First-principles data

AuInSn [C2/m] by PET-OMAD-S (machine-learned potential) (remark: without LO-TO splitting) => highest Γ-point phonon frequency 136 cm⁻¹
tetragonal SrWO₄, P_O, 1 in every 16 substituted by r2SCAN+rVV10 => total magnetic moment per cell 1 μB, maximum site-projected spin moment 0.324 μB
rhombohedral FePd [R-3m] by DFT (PBEsol) => volume 13.3 Å3/atom
HfNbS4 [P2/m], sheet, 1 layer by PBE+D3(BJ) => avg. NN distance r_NN 2.492 angstrom, out-of-plane distance between the outermost atoms 3.035 angstrom, a 3.457 angstrom, b-axis length 6.026 angstrom
rhombohedral InGaS₃ (10-10) surface [R32], 7.4 Å thin film by PBE+D4 => calculated electronic band gap 1.28 eV [measured: bulk InGaS3 (P61): band gap 2.73 eV (imaging spectroscopic ellipsometry)]
rhombohedral SrAg₄Sb₂ [R-3m], Cd_Ag (14-fold site), x_Cd = 6.25% by r2SCAN meta-GGA => a 4.744 angstrom, unit-cell parameter c 25.50 angstrom, ⟨d_NN⟩ (dopant site, 14-fold coordination) 3.199 angstrom, relative variation of the volume per atom 0.376 %
V2CN [P4/mmm], (110) surface, 4.1 Å film by DFT-LDA => calculated electronic band gap 0.00 eV
monoclinic In₂O₃ (100) surface [C2/m], 17.4 Å thin film by CHGNet 0.3.0 (machine-learned potential) => surface energy γ 0.56 J/m2
Li3SbTe4 [P-43m], neutral Te-on-Sb antisite, 32-atom cell, from the pure elements by r2SCAN meta-GGA (remark: doubtful: it includes the strain energy of another functional's geometry) => formation energy 1.29 eV
In, (110) surface slab, approximately 15 Å thick, with Sn on the outermost In sites by DFT (PBEsol) => electron work function 4.17 eV
tetragonal LaBC [I4mm], Lu_La, 1 in every 8 substituted by BLYP => N(E) within ~0.4 eV of E_F 0.226 states/eV per atom
trigonal Sn₂GeSe₆ [P-31m], isolated sheet, 2 monolayers by PBEsol+D3(BJ) => cleavage energy 0.60 J/m2
CuIn4 [Ccce] by PET-MAD-S 1.6 (machine-learned potential) => softest optical mode frequency at q = 0 (negative if unstable) 25.66 cm⁻¹
hexagonal TaWN₂ [P-6m2] by DFT (PBEsol) => a 2.885 angstrom, unit-cell parameter c 5.739 angstrom, density ρ 15.77 g/cm^3, avg. NN distance r_NN 2.191 angstrom, minimum atomic pair distance r_min 2.184 angstrom
Au (001) surface, 10.3 Å thin film by rSCAN => N(E) within ~0.2 eV of E_F 0.251 states/eV per atom
NiAl, (110) surface slab, approximately 8 Å thick, with Si on the outermost Al sites by DFT (PBEsol) => avg. NN distance r_NN 2.410 angstrom, out-of-plane distance between the outermost atoms 5.952 angstrom, minimum distance d_min from a substitution site to any atom in the rest of the slab 2.383 angstrom